PdZnF6 (R-3, No. 148) by LDA => volume per atom 11 Å3/atom [experiment: volume 12.10 Å³/atom (diffraction)]